DFT results

LDA predicts that Hf1 Si4 Ti1 (C2/m) has an average Hf-site bond length (10 nearest neighbors) of 2.714 Å.
GW (G0W0 from PBE) predicts that Li2 O3 Si1 (Cmc2$_1$) has a computed band gap of 8.2 eV.
MACE-MPA-0 (machine-learned potential) gives Au1 Bi2 Pt1 Sn6 (C2) a frequency of the lowest Γ-point optical mode (negative values denote imaginary frequencies) of 31.26 cm⁻¹.
PBE gives CsCl-type CsI (Pm-3m) a bulk modulus K of 10 GPa. Measurements on CsI (Pm-3m) find a bulk modulus of 12.9 GPa (CsCl structure, 298 K, from single-crystal elastic constants).
PBEsol gives Ge1 Ni1 Pt1 Si1 (Pm) a lattice parameter a of 5.452 Å, a b of 3.484 Å, a c-axis length of 5.876 Å, a density of 10.55 g cm⁻³, an average nearest-neighbour interatomic distance of 2.354 Å and a lattice parameter β (conventional cell) of 90.46 deg.
PBEsol predicts that Cd1 Se2 Zn1 (P-4m2) has a cell volume per atom of 25 Å³ per atom.
PBEsol predicts that CuPt-ordered InGaAs$_2$ ((0001) plane strained biaxially by +1.5%) has a cell volume per atom of 26 Å³ per atom.
PET-MAD-S 1.6 (machine-learned potential) gives simple cubic Bi (at a pressure of 0.5 GPa) an isotropic shear modulus μ (Hill approximation) of 23.71 GPa, an isotropic Young's modulus in the Voigt–Reuss–Hill (VRH) scheme of 61.17 GPa, an elastic stiffness c11 of 124.1 GPa, an elastic stiffness c12 of 10.80 GPa and an elastic stiffness c44 of 12.01 GPa. Measurements on Bi (A7, R-3m) at ambient pressure find a shear modulus of 12.75 GPa (298 K). Measurements on Bi (R-3m) at ambient pressure find a Young's modulus of 31.7 GPa (in tension).
PBE+U predicts that F2 Ni2 O3 Tl2 (C2/m) has a cell volume per atom of 15 Å³ per atom.
PBEsol predicts that Mn3 N1 Rh1 (Pm-3m) (remark: doubtful) has an E$_{form}$ of -0.3 eV/atom.
PET-OMat-S (machine-learned potential) gives Al1 As2 Ga2 Sb1 (P3m1) (remark: without LO-TO splitting) an ω$_{max}$(Γ) of 320 cm⁻¹.
MACE-MPA-0 (machine-learned potential) predicts that MnRuP2 (P-6m2) (at 3 GPa) has a cell volume per atom of 13 Å³ per atom.
PET-OMat-S (machine-learned potential) gives olivine LiFePO$_4$ (uniaxial [100] strain of +1.5%) (remark: not the ground state) a cell volume per atom of 11 Å³ per atom. Experimentally, unstrained LiFePO4 (Pnma) has a volume of 10.40 Å³/atom (293 K, diffraction).
LDA gives Nb1 Si8 Ti3 (Cm) (remark: doubtful: it includes the strain energy of another functional's geometry) an E$_{form}$ of -0.6 eV/atom.
r2SCAN predicts that O7 Sc2 Ti2 (C2/m) ((010) plane strained biaxially by +0.75%) (remark: doubtful) has a harmonic average of the effective mass of holes over crystal directions of 1.577 m_0.
PBE predicts that Bi3 Sb5 (R3m) (shear strain of +6.75% between the [0001] and [11-20] directions) has an average nearest-neighbour interatomic distance of 2.975 Å, a shortest bond length from Bi to its first coordination sphere of 3.002 Å and a longest Bi bond length in the first coordination shell of 3.056 Å.